At the HSEsol level, rhombohedral CrCl3 shows a calculated Eg of 3.90 eV. Measurements on CrCl3 (R-3) find an optical gap of 1.76 eV (single crystal, low-temperature absorbance).